Simulation summary

## WMoS₂Te₂ (P3m1), (0001)-plane biaxial strain: -1.5%
PBE+D3(BJ) results
mean atomic volume: 20 Å^3/atom

## CoNi3Si2 (P21/m), +3.6% biaxial strain in the (001) plane
LDA results
mean atomic volume: 11 Å^3/atom

## Zr5CuSn3 (P63/mcm), +3% uniaxial strain along [0001]
PBEsol results
mean atomic volume: 21 Å^3/atom

## Zn₄GeSiO₈ (P3m1)
rigid-ion Morse (force field) results
mean atomic volume: 11 Å^3/atom

## intermetallic BaCuBi (P6₃/mmc), pressurized to 1 GPa
r²SCAN results
mean atomic volume: 30 Å^3/atom
observed: BaCuBi (P63/mmc) at ambient pressure: volume = 30.43 Å³/atom (diffraction)

## Pd14Ni6Bi6Sb (R-3)
PBE results
mean atomic volume: 17 Å^3/atom

## Ag₅PS₄Cl₂ (Amm2), +1% [001] uniaxial strain
r²SCAN results
mean atomic volume: 22 Å^3/atom
observed: unstrained Ag5PS4Cl2 (Amm2): volume = 21.53 Å³/atom (diffraction)

## calcium magnesium boride CaMgB₈ (Pmn2₁)
MACE-MPA-0 (machine-learned potential) results
mean atomic volume: 9 Å^3/atom

## wurtzite Si₀.₅Ge₀.₅, (101̄0)-plane biaxial strain: +2.4%
PBEsol results
mean atomic volume: 22 Å^3/atom

## ordered HgSe₀.₅S₀.₅ (P4̄m2), (100)-plane biaxial strain: -3.6%
Stillinger-Weber (force field) results
mean atomic volume: 26 Å^3/atom

## AgCuGa2Se4 (I-4), +1% biaxial strain in the (001) plane
PBEsol results
mean atomic volume: 23 Å^3/atom

## alpha-Sn (Fd3̄m)
r²SCAN results
mean atomic volume: 35 Å^3/atom
observed: volume = 34.19 Å³/atom (diffraction)

## InGa3Sb4 (Amm2), at 1 GPa
PBE+D3 results
mean atomic volume: 31 Å^3/atom

## lanthanum samarium iron oxide LaSm₃Fe₄O₁₂ (Pm)
PBE+U results
mean atomic volume: 12 Å^3/atom

## ordered Ge₀.₅Si₂.₅N₄ (Pm), -1.2% [001] uniaxial strain
GFN1-xTB (tight binding) results
mean atomic volume: 12 Å^3/atom

## Ga4S3Te3 (Immm), at 4 GPa
LDA results
mean atomic volume: 20 Å^3/atom

## Cs₂AgSbI₆ (P4/mmm), pressurized to 4 GPa
PET-OMat-S (machine-learned potential) results
mean atomic volume: 39 Å^3/atom

## tantalum telluride Ta₂Te (P4/nmm)
rev-vdW-DF2 results
mean atomic volume: 22 Å^3/atom

## ordered Sn₀.₇₅Si₀.₂₅O₂ (Cmmm), Pmmm-type order, 50% pairs of dissimilar atoms
PBE results
mean atomic volume: 11 Å^3/atom

## Cs₂SnBr₃I₃ (Fmm2), (100)-plane biaxial strain: +1.2%
PET-MAD-S 1.6+D3(BJ) (machine-learned potential) results
mean atomic volume: 40 Å^3/atom

## hafnium scandium nitride HfSc₃N₄ (Pm3̄m), +3% [001] uniaxial strain
r²SCAN results
mean atomic volume: 12 Å^3/atom

## L10 NiFe (P4/mmm)
MACE-MPA-0 (machine-learned potential) results
mean atomic volume: 11 Å^3/atom
observed: volume = 11.49 Å³/atom (diffraction)

## lead cadmium telluride Pb₃CdTe₄ (Imma)
PET-OMAD-S (machine-learned potential) results
mean atomic volume: 32 Å^3/atom

## In₄Al₂P₃As₃ (Pmm2), (001)-plane biaxial strain: -1%
PBE results
mean atomic volume: 26 Å^3/atom